compound & space group & observed & functional & remark & result \\
\hline
K2NiAs2 & Cmcm & - & PBE & - & density 3.36 g/cm³; energy above competing phases 125 meV/atom; cohesive energy 2.79 eV/atom; states at Fermi level 0.66 per eV per atom \\
HgTa2Se4 & Imm2 & - & r²SCAN+rVV10 & - & largest atomic moment 0.39 μB; magnetisation 0.00 T; lead of parallel spins over the best other order -31 meV per magnetic atom \\
L10 PdCr & - & - & PBE & - & largest atomic moment 2.85 μB; magnetisation 0.00 T; size of the spin polarisation at Fermi level 0.0 %; lead of parallel spins over the best other order -424 meV per magnetic atom \\
barium bromate & C2/c & volume = 17.99 Å³/atom (diffraction) & PBE & - & volume 19.4 Å³ per atom \\
Rh$_{6}$MgSi$_{4}$ & P$\bar{6}$m2 & - & r2SCAN & - & formation energy -0.85 eV per atom \\
Nd$_{4}$N$_{2}$Se$_{3}$ & C2/c & - & G0W0 from r²SCAN & 4f levels left out & least direct gap by G0W0 from r2SCAN 2.51 eV; excess of the least direct gap over the band gap by G0W0 from r2SCAN 0.02 eV \\
PbHgCs$_{2}$ & Cmcm & - & HSE06 & - & calculated band gap 0.71 eV \\
Fe$_{4}$GeN$_{5}$ & P1 & - & r2SCAN & - & density 5.41 g/cm³; energy above competing phases 44 meV/atom; cohesive energy 4.75 eV/atom; states at Fermi level 0.12 per eV per atom \\
CdSrSbH & P6$_{3}$mc & - & HSE06 & - & calculated band gap 1.56 eV \\
FeSrOSe & P6$_{3}$mc & - & HSE06 & - & calculated band gap 2.38 eV \\
BaAgSi & Immm & - & r2SCAN & - & shear modulus 18 GPa; Young's modulus 48 GPa \\
MoZnKF$_{6}$ & P4/nmm & - & r2SCAN & - & largest atomic moment 1.65 μB; magnetisation 0.00 T; lead of parallel spins over the best other order -114 meV per magnetic atom \\